Calculated properties

## B2Ce3N3Ni2 (space group I4/mmm), (001)-plane biaxial strain: -0.5%
r2SCAN results
V/N: 12.7 A^3/atom
experiment: unstrained B2Ce3N3Ni2 (I4/mmm): volume 13.01 Å³/atom (diffraction)

## CrPd3 (space group I4/mmm), P = 7.5 GPa
r2SCAN results
magnetic moment per atom: 0.83 μ_B/atom

## In4N2PSb (space group Cm)
PET-OMat-S (machine-learned potential) results
remark: doubtful: it includes the strain energy of another functional's geometry
formation energy: 0.30 eV atom⁻¹

## BaBrHO (space group P63mc), cell parameters taken from SrHOBr
TASK results
electron effective mass: 0.80 mₑ

## AlCl6Y (space group C2), (001)-plane biaxial strain: -1%
HSE06+D3 results
unit-cell parameter a: 6.378 angstrom
cell parameter along the b axis: 11.05 angstrom
unit-cell edge length c: 6.427 angstrom
theoretical density: 2.557 g/cm^3
mean NN distance: 2.365 angstrom
minimum distance from Cl to its nearest neighbors: 2.321 angstrom

## IrOs2 (space group C2/m)
PET-OMat-S (machine-learned potential) results
lowest optical phonon frequency at Γ (imaginary shown as negative): 97.96 cm-1

## Hf3PtSe8 (space group P1), (001)-plane biaxial strain: -3%
TM results
theoretical lowest direct band-gap energy E_dir: 0.452 eV

## AlCu5Pt (space group R3m)
PET-OMAD-S (machine-learned potential) results
formation energy: -0.06 eV atom⁻¹

## RbOsF6 (space group R-3m)
PBEsol results
electron effective mass: 4.96 mₑ

## fcc rhodium, (110)-plane biaxial strain: -2%
HSE06 results
electronic density of states near the Fermi level (within about 0.2 eV): 0.857 states/eV per atom
average electron speed at the Fermi level: 8.238 10⁵ m/s
strain energy per atom: 20.79 meV atom⁻¹
average in-plane stress (tensile positive): -12.69 GPa

## niobium gallium carbide MAX phase (space group P63/mmc), ε_[11-20] = +0.8%, uniaxial
PET-OMat-S (machine-learned potential) results
strain energy per atom: 0.630 meV atom⁻¹
stress along the uniaxial loading direction (positive for tension): 1.692 GPa

## IrTeF (space group P3m1)
r²SCAN+rVV10 results
theoretical band gap: 0.71 eV